lithium strontium copper phosphide LiSr17Cu18P18 (P3m1) / HSE06 / enthalpy of formation -0.90 eV/atom
potassium sodium copper oxide KNa2CuO2 (I4mm) / HSE06 / theoretical minimum vertical gap between the valence and conduction bands 3.78 eV
alpha-GaGeTe / HSE06 / theoretical band-gap energy 0.75 eV
neodymium tantalum oxide Nd3TaO7 (C222_1), (011) slab / r2SCAN (remark: 4f levels left out) / E_vac − E_VBM 6.01 eV
tantalum sulfide TaS5 (P2_1/m) / r2SCAN+D4 / exfoliation energy (E_exf) 14.8 meV/Å²
Mo3S7Cl4 (P2_1/c) / r2SCAN+rVV10 / enthalpy of formation -0.87 eV/atom
ScPtSn (P-62c) / r2SCAN+rVV10 / enthalpy of formation -1.10 eV/atom
Ti5Al2CN2 (R3m), neutral N vacancy, N-rich / r2SCAN / defect formation energy 4.40 eV
ordered Mg0.5Cd0.5SnP2 (I-4) / a fit to the RPA's screening (on r2SCAN's bands) / range-separation parameter of the model dielectric function 1.18 Å⁻¹
Rh4Al13 intermetallic (C2/m), (001) slab / r2SCAN / surface energy γ 1.34 J/m^2
Re2Rh intermetallic (Cmcm) / r2SCAN+rVV10 / compression modulus 375 GPa
lanthanum molybdenum oxide La3Mo14O30 (P-1) / r2SCAN / enthalpy of formation -2.36 eV/atom
zirconium nickel germanide Zr3NiGe3 (C2/m), (20-1) slab / the study of adsorption in HSE06+D4 (starting from r2SCAN's structures) / O adsorption energy (HSE06+D4) -1.37 eV
thallium copper tin sulfide Tl2Cu2SnS4 (Ibam) / r2SCAN+rVV10 / mean atomic volume 22.4 Å³ per atom; vs experimental value: volume = 22.58 Å³/atom (175 K, diffraction)
(100)-oriented Pb3GeTe4 surface (Pm-3m), atoms: as cut / r2SCAN+rVV10 / semilocal ionisation potential IP = E_vac − E_V 4.52 eV / EA (semi-local DFT) 4.14 eV
K2Cd3SiP4 (P-3m1) / r2SCAN / ρ_calc 3.85 g/cm3 / cohesive energy (E_coh) 2.71 eV/atom
Ca3Ir4Ge4 (I-43m), (100) surface / PBEsol / surface energy γ 1.41 J/m^2
BaPdGe3 (I4mm) / r2SCAN / mean atomic volume 21.8 Å³ per atom
(001)-oriented Cu2HgSiTe2Se2 surface (C2) / r2SCAN / surface energy γ 0.35 J/m^2
potassium barium iodide KBa2I5 (P2_1/c) / HSE06 / theoretical band-gap energy 4.64 eV
NaSr9Fe5Mo5O30 (I-4) / r2SCAN+U / largest atom-resolved magnetic moment 3.92 μ_B / saturation magnetisation μ_0M_s 0.40 T / magnitude of the spin polarization at the Fermi level 100 % / energetic preference for ferromagnetism over the lowest-lying alternative ordering -69 meV per magnetic atom
lead sulfide PbS3 (P2_1/m), gap: HSE06, wavelength: 589, thickness: 500 / r2SCAN with spin-orbit coupling, by independent particles and with the shift to HSE06's gap, where absorption reaches 1 per μm (remark: by direct transitions alone, 0.11 eV above the indirect gap) / photon energy at α = 1 × 10⁴ cm⁻¹ including spin-orbit coupling (SOC) 0.70 eV
CdIn2GeAs4 (I-42m) / HSEsol / enthalpy of formation -0.23 eV/atom
Hg8Cd7PtTe8Se8 (P1) / HSE06 / theoretical band-gap energy 0.61 eV